Computed values

AuCu (Pm-3m, #221), +2.4% biaxial strain in the (001) plane by hybrid DFT (HSE06) => density of states within about 0.2 eV of the Fermi energy 0.234 states/eV per atom, mean Fermi velocity ⟨v_F⟩ 15.21 10⁵ m/s
ScTi₂InN (P4/mmm, #123) by DFT (PBEsol) => c33 249.3 GPa, c44 80.62 GPa, Poisson's ratio (Voigt–Reuss–Hill average) 0.282, aggregate compressional wave velocity V_P 6.481 km s⁻¹, v_t (polycrystal) 3.573 km s⁻¹, Debye temperature from elastic constants 478.3 K
Ag₆GeSO₈ (I4₁/amd, #141), -0.5% biaxial strain in the (001) plane by DFT (r2SCAN) => atomic volume 13.9 Å^3/atom [expt.: unstrained Ag6GeSO8 (I41/amd): volume = 14.42 Å³/atom (diffraction)]
AuAgBr₅ (C2/m, #12), +1.6% biaxial strain in the (100) plane by r2SCAN+D3(BJ) => maximum distance from Au to its first-shell neighbors 2.450 Å, perpendicular strain ε_⊥ along the (100) normal -1.238 %
InGaAs2 (R-3m), -0.75% biaxial strain in the (11-20) plane by DFT (r2SCAN) => atomic volume 20.8 Å^3/atom
PbFBr (Cmcm, #63), started as Cmcm by WC (remark: doubtful: it includes the strain energy of another functional's geometry) => heat of formation -1.65 eV/atom
ZnGeSb (P-3m1, #164) by DFT (PBEsol) => heat of formation 0.12 eV/atom
MnCo₂Ge (Fm-3m, #225), -2% biaxial strain in the (111) plane by DFT (PBEsol) => atomic volume 11.0 Å^3/atom
fct CoPt by OFR2 => theoretical bandgap 0.00 eV [expt.: CoPt (phase not stated): band gap = 0 eV (metallic, no gap)]
Ca₂BiPO₆ (Cmc2₁, #36) by hybrid DFT (HSE06) => heat of formation -2.62 eV/atom
6H-zinc(II) sulfide by MN12-SX => theoretical bandgap 3.13 eV [expt.: band gap = 3.84 eV (6H)]
Rb₂Pb₂PAs (P3m1, #156) by DFT (PBEsol) => theoretical density 5.703 g cm⁻³, mean nearest-neighbour (NN) spacing 2.952 Å, unit-cell parameter a 4.234 Å, lattice parameter c 12.96 Å, mean distance between the lead site and the 3 closest atoms 2.779 Å
Pb₃Zn₃S₂Se₄ (Cm, #8) by DFT (r2SCAN) => unit-cell parameter a 15.74 Å, cell parameter along the b axis 4.085 Å, lattice parameter c 10.66 Å, theoretical density 5.802 g cm⁻³, mean nearest-neighbour (NN) spacing 2.505 Å, conventional unit cell angle β 90.62 deg
CuInOTe (P4/nmm, #129) by LDA+U => theoretical bandgap 0.00 eV
36H-SiC (P3m1), -0.75% biaxial strain in the (0001) plane by DFT (PBEsol) => theoretical bandgap 1.69 eV [expt.: unstrained SiC (4H, P63mc): band gap = 3.26 eV (below 5 K)]
CrMn3Ni2 (Amm2) by DFT (LDA) => density of states within about 0.2 eV of the Fermi energy 1.300 states/eV per atom